We ran PBE on Ga-site Sn in Ti2Ga (No. 194) (substitution level 1/12) and found that its energy of substitution is 0.30 eV.
When MgCd2S3 (No. 31) is calculated with PBEsol, the E_form is -0.90 eV per atom.
In experiments on CuS (Cmcm), a = 3.763, b = 6.568, c = 16.225 Å (8 K, diffraction, on the paper's own axes). In experiments on CuS (hexagonal, P63/mmc), the density is 4.6 g/cm³ (298 K). When low-temperature covellite (CuS) is calculated with PBE, the length of lattice vector a is 3.783 Å, the b is 6.642 Å, the cell length c is 16.43 Å, the mass per unit volume is 4.613 g/cm^3, the nearest-neighbor distance averaged over all atoms is 2.202 Å and the separation of the closest pair of atoms is 2.111 Å.
We ran LDA on the (11-20) surface of CuPt-ordered GaP0.5As0.5 (thickness t = 4.0 Å) and found that its EA is 3.78 eV.
We ran r2SCAN on Ti3ZrO8 (P-42m) and found that its E_form is -3.37 eV per atom.
We ran PBE on Zr-site Sc (site 1 of 2) in Zr3Ag (No. 123) (16.7% Sc doping, -1% biaxial strain in the (001) plane) and found that its electronic density of states near the Fermi level (within about 0.4 eV) is 1.365 states/eV per atom.
When WSiC2 (P3m1) is calculated with r2SCAN, the electronic density of states near the Fermi level (within about 0.4 eV) is 0.357 states/eV per atom.
We ran PBE on Ga2NAs (No. 156) and found that its electronic density of states near the Fermi level (within about 0.4 eV) is 0.144 states/eV per atom.
We ran PBE on As-site Pb in pyrite-type PtAs2 (substitution level 1/16) and found that its theoretical energy gap between occupied and unoccupied states is 0.000 eV.
When Ti2InC (No. 194) is calculated with PBEsol, the electronic density of states near the Fermi level (within about 0.4 eV) is 0.362 states/eV per atom.
We ran LDA on MoTaS4 (No. 187) and found that its electronic density of states near the Fermi level (within about 0.4 eV) is 0.335 states/eV per atom.
When an atomically thin sheet of SnSSe (No. 12) (layer count 3) is calculated with PBE+D3(BJ), the cleavage energy E_cl is 0.35 J/m^2.
As measured, SiO2 (amorphous) has an ionisation energy of 9.4 eV. When the (001) surface of rutile-type SiO2 (thickness t = 8.1 Å) is calculated with PBEsol, the ionisation energy is 6.83 eV.
When the (101) surface of Ni2B (No. 140) (thickness t = 8.0 Å) is calculated with PBE, the electron work function is 4.89 eV.
We ran PBE on the (0001) surface of beta-Ge3N4 (thickness t = 4.6 Å) and found that its ionisation energy is 6.07 eV.
When a neutral Al vacancy defect in ordered In1.5Al0.5O3 (No. 146) (40-atom supercell, elemental reference states) is calculated with PBE, the defect formation energy is 12.08 eV.
When N-site C (site 1 of 2) in β-Si3N4 (No. 176) (substitution level 1/24) is calculated with LDA (remark: doubtful: it includes the strain energy of another functional's geometry), the energy of substitution is 4.32 eV.
When GeSiO4 (Cmmm) is calculated with LDA, the theoretical max. energy gap near E_F is 2.831 eV and the theoretical energy gap between occupied and unoccupied states is 2.831 eV.
When VO2 (P21/c) is measured, the work function is 4.81 eV. When the (001) surface of tetragonal rutile VO2 (thickness t = 5.4 Å) is calculated with WC, the electron work function is 4.96 eV.
We ran PBE on Ti-site Sb in TiSe2O6 (No. 14) (substitution level 1/4) and found that its net μ_spin per cell is 1 μ_B and its largest single-site spin moment (m_max) is 0.137 μ_B.
When a (0001)-oriented film of NbSi2 (thickness: approx. 13 Å) is calculated with PBE, the electronic density of states near the Fermi level (within about 0.2 eV) is 0.692 states/eV per atom.
We ran rVV10 on a neutral W antisite on the Ta site in TaWS4 (No. 187) (24-atom supercell) and found that its electronic density of states near the Fermi level (within about 0.4 eV) is 0.273 states/eV per atom.
When the (11-20) surface of ordered Sn0.25Ge0.75 (No. 156) (8.3 Å thick hydrogen-passivated film) is calculated with PBE, the ionisation energy is 4.62 eV.
We ran PBE on a neutral In antisite on the Se site in beta-InSe (32-atom supercell) (remark: doubtful) and found that its net μ_spin per cell is 0.358 μ_B and its largest single-site spin moment (m_max) is 0.029 μ_B.
When a neutral B antisite on the P site in AlBNP (No. 156) (36-atom supercell, elemental reference states) is calculated with PBE+D3(BJ), the defect formation energy is 2.28 eV.
When As substituting for S in ZnGaPS (R3m) (1 in 7) is calculated with vdW-DF2 (remark: doubtful: it includes the strain energy of another functional's geometry), the energy of substitution is 2.59 eV.
When bulk CrSb2 (Pnnm) is measured, the band gap is 0.14 eV (200 to 260 K, thermal gap, resistivity versus temperature). We ran PBEsol on the (010) surface of CrSb2 (Pnnm) (3.4 Å film) (remark: not the ground state) and found that its theoretical E_gap is 0.00 eV.
We ran r2SCAN on a neutral Cr vacancy defect in a sheet of GeCrTe3 (30-atom supercell) (remark: doubtful: the moment doesn't fit the electron count, so bands are partly filled on this k-mesh) and found that its net μ_spin per cell is 13 μ_B and its largest single-site spin moment (m_max) is 3.326 μ_B.
When Ruddlesden-Popper Sr2MnO4 is calculated with r2SCAN, the theoretical max. energy gap near E_F is 1.084 eV and the theoretical energy gap between occupied and unoccupied states is 1.084 eV.
When a neutral P antisite on the In site in ordered In0.25Ga0.5Al0.25P (No. 38) (32-atom supercell) is calculated with r2SCAN, the mean outward displacement of first-shell atoms from the defect site is -0.080 Å and the displacement d_max of the most displaced host atom is 0.142 Å.
When Sc substituting for Zr in ZrTa2C3 (P-3m1) (1 in 4) is calculated with vdW-DF-cx (remark: doubtful: it includes the strain energy of another functional's geometry), the energy of substitution is -0.05 eV.
We ran PET-OMat-S (machine-learned potential) on Ru2Ni3Si10 (No. 71) and found that its E_form is -0.36 eV per atom.